Calculated properties

InZn2AgSe4 [P-3m1] | r²SCAN+rVV10 | volume per atom 22.6 Å³ per atom
AgIr2Cr [P4/mmm] | r2SCAN | volume per atom 14.6 Å³ per atom
CsBiBr2 [P4/mmm] | r2SCAN | volume per atom 36.8 Å³ per atom
AlCoNa2O4 [R-3m] | r2SCAN | volume per atom 9.3 Å³ per atom
bismuth iron oxide [P21] | HSE06 | volume per atom 13.7 Å³ per atom [expt.: BiFeO3 (R3c): volume 12.47 Å³/atom (295 K, diffraction)]
Hf2MnCaSe6 [C2/m] | r2SCAN | volume per atom 26.2 Å³ per atom
WAlBa3N5 [P21/c] | r2SCAN | volume per atom 18.2 Å³ per atom
Ni5Ba4Si4O20 [C2/m] | r²SCAN+U | volume per atom 13.5 Å³ per atom
AlMn3As3 [I-4m2] | r²SCAN+rVV10 | volume per atom 18.6 Å³ per atom
Ag2TlAsS4 [I-42m] | r2SCAN | volume per atom 23.8 Å³ per atom
PtCo2Ge [I-4m2] | r2SCAN | volume per atom 12.6 Å³ per atom
V2CrFeAgCsO9 [P21/m] | r²SCAN+U | volume per atom 15.7 Å³ per atom
PtMgSc3P5 [P63mc] | r²SCAN+rVV10 | volume per atom 18.3 Å³ per atom
PdCoMgO3 [Imm2] | r²SCAN+U | volume per atom 10.2 Å³ per atom
CoSbF6 [P-1] | r²SCAN+U+rVV10 | volume per atom 13.0 Å³ per atom
Fe8Ni3TeO18 [Pc] | r²SCAN+U | volume per atom 10.3 Å³ per atom
TiRu2O7 [P21212] | r²SCAN+rVV10 | volume per atom 10.4 Å³ per atom
VRuO5 [C2/c] | r²SCAN+rVV10 | volume per atom 13.8 Å³ per atom
Fe11Mo3Ti5 [P-6m2] | r2SCAN | volume per atom 13.5 Å³ per atom
SnNiTe3 [Pnma] | r²SCAN+rVV10 | volume per atom 26.1 Å³ per atom
Tl2Se [P31m] | HSE06+D3 | volume per atom 29.6 Å³ per atom
TaGaO2 [Pmma] | r2SCAN | volume per atom 14.9 Å³ per atom
MoZnN2 [P63mc] | r2SCAN | volume per atom 10.5 Å³ per atom
Fe9Pd9Pt8 [P4/m] | r2SCAN | volume per atom 14.2 Å³ per atom